Simulation summary

| compound | space group | system | measured | theory | result |
|---|---|---|---|---|---|
| Co4Mn3Fe | Im-3m | - | - | LDA | volume 10.7 Å³ per atom |
| Mo2P3 | P-6m2 | +2.25% isotropic strain within the (0001) plane | - | PBEsol | lowest optical phonon at the zone centre (negative if imaginary) 141.5 cm⁻¹ |
| Sn3Pb5 | P-43m | - | - | r²SCAN | density of states within about 0.2 eV of the Fermi level 0.163 states/eV per atom |
| IrPO4 | I4_1md | - | - | rMS-RPBEl | hole mass (harmonic mean over directions) 1.987 m_e |
| Sr2CdO2Br2 | C2/m | - | - | WC | formation energy -2.29 eV per atom |
| VTa2N3 | R32 | - | - | MS-PBEl | volume 10.1 Å³ per atom |
| Nb3VO10 | Pm | - | - | r2SCAN+D3(BJ)-ATM | volume 12.4 Å³ per atom |
| ThTeF2 | Pmmn | under uniaxial strain of -1.6% in the [001] direction | - | PET-OMat-S (machine-learned potential) | volume 19.7 Å³ per atom |
| CuSi2P3 | Imm2 | - | - | PET-OMat-S+D3(BJ) (machine-learned potential) | volume 17.5 Å³ per atom |
| BNbO4 | I-4 | - | BNbO4 (I41/amd): volume 8.81 Å³/atom (diffraction) | HSEsol | volume 17.9 Å³ per atom |
| Mo2Co5Pt | Amm2 | - | - | PBEsol | computed band gap 0.00 eV |
| Ca3NF3 | Pm-3m | - | - | TPSSh | computed band gap 3.15 eV |
| Be2Si | Fm-3m | - | - | vdW-DF2 | computed band gap 0.00 eV |
| CaLaS2 | R-3m | - | - | PBEsol | bulk modulus 73 GPa |
| AuSeCl | P-1 | - | - | rVV10 | volume 27.2 Å³ per atom |
| Sr2Bi2O2Te3 | C2/m | - | - | HISS | computed smallest direct gap 1.796 eV |
| Li2ZnSnS2Se2 | C2 | - | - | PBEsol | shear modulus (Hill average) 16.92 GPa; Young's modulus (Hill average) 44.65 GPa; highest zone-centre vibration of the computed cell 389.8 cm⁻¹; Poisson's ratio (Hill average) 0.320; longitudinal speed of sound in a polycrystal 4.039 km/s; transverse speed of sound in a polycrystal 2.080 km/s |
| SiSH2 | Cm | - | - | rev-vdW-DF2 | lowest optical phonon at the zone centre (negative if imaginary) 73.54 cm⁻¹ |
| VNb2 | Cmmm | - | - | PET-MAD-S 1.6 (machine-learned potential) | lowest optical phonon at the zone centre (negative if imaginary) 109.2 cm⁻¹ |
| ordered Sc2In0.5Ga0.5 | Amm2 | - | - | PBEsol | density of states within about 0.4 eV of the Fermi level 1.174 states/eV per atom; highest zone-centre vibration of the computed cell 257.4 cm⁻¹ |
| Cs2SeI4 | I4/mmm | - | - | DSH | computed band gap 3.67 eV |
| ScRuCo2C | P4/mmm | - | - | r2SCAN+rVV10 | density of states within about 0.4 eV of the Fermi level 0.398 states/eV per atom; spin polarisation near the Fermi level -16.27 %; largest spin moment on one atom 0.988 μB |
| K2Ca2I5Br | P1 | - | - | PBEsol | electron effective mass 0.32 electron masses |
| BaZnSi3 | I-4m2 | - | - | r²SCAN | resistivity times mean free path, ρλ (along c) 105.7 10⁻¹⁶ Ω m² |